Computed values

Crystal  Space group  Case  Method  Remark  Result  observed
HfNiGe  F4̄3m, no. 216  -  DFT-PBEsol  -  elastic constant C44 93.92 GPa; Poisson's ratio (Hill average) 0.261; longitudinal speed of sound in a polycrystal 5.140 km/s; transverse speed of sound in a polycrystal 2.925 km/s; elastic Debye temperature 383.2 K  -
D022 TiAl₃  I4/mmm, no. 139  pressurized to 9 GPa  EAM (force field)  doubtful: it relaxed to a cell whose proportions differ from the given one's by over 8%; without LO-TO splitting  highest zone-center phonon frequency 443 cm⁻¹  -
AgAl  P3m1, no. 156  -  PET-OMat-S (machine-learned potential)  -  volume 17.1 Å³ per atom  AgAl (R-3m): volume = 17.18 Å³/atom (diffraction)
ilmenite-type MgGeO₃  R3̄, no. 148  pressurized to 12 GPa  BLYP  -  mean electron effective mass 0.37 electron masses  -